We ran PET-OMat-S (machine-learned potential) on triclinic ordered Zr0.5Ti1.5B in P1 (ordered, space group P1, 46% unlike pairs) and found that its transverse sound velocity v_t of the polycrystalline aggregate is 3.841 km s⁻¹ and its θ_D from elastic constants is 526.6 K.
We ran DFT-HSE06 on tetragonal CaCoAgSi2 in I-4m2 and found that its transverse sound velocity v_t of the polycrystalline aggregate is 3.256 km s⁻¹ and its θ_D from elastic constants is 411.4 K.
When cubic NiGe (nickel germanide) in Pm-3m is calculated with DFT-PBEsol, the transverse sound velocity v_t of the polycrystalline aggregate is 1.381 km s⁻¹ and the θ_D from elastic constants is 201.5 K.
When In3Ga3P5As in P3m1 is calculated with DFT-PBEsol, the transverse sound velocity v_t of the polycrystalline aggregate is 2.870 km s⁻¹ and the θ_D from elastic constants is 333.7 K.
When monoclinic Rb4BeAsP in Cm is calculated with PET-MAD-S 1.6 (machine-learned potential), the transverse sound velocity v_t of the polycrystalline aggregate is 1.446 km s⁻¹ and the θ_D from elastic constants is 144.9 K.
When monoclinic MgIn2Se2S2 in C2 is calculated with DFT-PBEsol, the transverse sound velocity v_t of the polycrystalline aggregate is 1.905 km s⁻¹ and the θ_D from elastic constants is 213.0 K.
In experiments on YCu (Pnma), the Debye temperature is 260 K (calorimetric, calorimetry 2-80 K). We ran DFT-HSE06 on YCu in Cmcm and found that its transverse sound velocity v_t of the polycrystalline aggregate is 1.963 km s⁻¹ and its θ_D from elastic constants is 234.2 K.
We ran DFT-HSE06 on tetragonal ordered In0.2Al0.8Sb0.4As0.6 in I-4m2 and found that its transverse sound velocity v_t of the polycrystalline aggregate is 2.890 km s⁻¹ and its θ_D from elastic constants is 320.9 K.